Calculated properties

At the GGA-PBE level, In1 N2 Y1 (space group P4/nmm, no. 129) (ε_biax = +1.5% in the (001) plane) shows a volume of 14.2 Å³ per atom.
According to r²SCAN, Ge2 Sn1 (space group P3m1, no. 156) has a volume of 26.9 Å³ per atom.
At the EAM (force field) level, Ag2 Ta1 W1 (space group Imm2, no. 44) (at p = 3 GPa) shows a volume of 17.1 Å³ per atom.
At the GGA-PBE level, Hf1 O6 Sr2 Ti1 (space group P4/mmm, no. 123) (at p = 3 GPa) shows a volume of 13.0 Å³ per atom.
At the GGA-PBE level, Nb1 S5 Ta1 (space group Cmcm, no. 63) shows a volume of 34.5 Å³ per atom.
According to rVV10, Ga1 H6 Nb1 Zr2 (space group Amm2, no. 38) (at p = 1.5 GPa) has a volume of 10.6 Å³ per atom.
Experiment gives PtSi (Pnma) a volume of 14.79 Å³/atom (diffraction). At the MS2 level, platinum silicide (space group P4/nmm, no. 129) shows a volume of 14.2 Å³ per atom.
In experiments on unstrained CoF2 (P42/mnm), the volume is 11.69 Å³/atom (diffraction). At the PBEsol+U level, CoF2 (space group P42/mnm) (-1.2% biaxial strain in the (001) plane) shows a volume of 11.5 Å³ per atom.